We ran HSE06 hybrid DFT on Mg7H12F2 in Cm (remark: without LO-TO splitting) and found that its highest-frequency Γ mode without LO–TO splitting is 1446 cm⁻¹.
When ScBO3 in C2/c, No. 15 is calculated with r2SCAN meta-GGA (remark: without LO-TO splitting), the highest-frequency Γ mode without LO–TO splitting is 1247 cm⁻¹.
In the lab, ZrSe2 (P-3m1) shows a smallest direct gap of 1.61 eV. We ran HSE06 hybrid DFT on 1T-ZrSe2 and found that its calculated minimum direct band gap is 1.80 eV.
We ran HSE06 hybrid DFT on BiAgO2 in R-3m, No. 166 and found that its calculated minimum direct band gap is 3.02 eV and its crystal density is 7.87 g/cm3.
When Tc3Ti in I4/mmm, No. 139 is calculated with r2SCAN meta-GGA, the V/N is 14.5 Å^3/atom.
When AlHg2Li2P3 in Imm2, No. 44 is calculated with r2SCAN meta-GGA, the electron band mass is 0.11 m₀.
When Ru3UC in Pm-3m, No. 221 is calculated with DFT (PBEsol), the incompressibility is 274 GPa.
We ran HSE06 hybrid DFT on CuNaTe in Pnma, No. 62 and found that its calculated minimum direct band gap is 1.55 eV, its crystal density is 5.32 g/cm3 and its decomposition energy (negative if stable) is 20 meV atom⁻¹.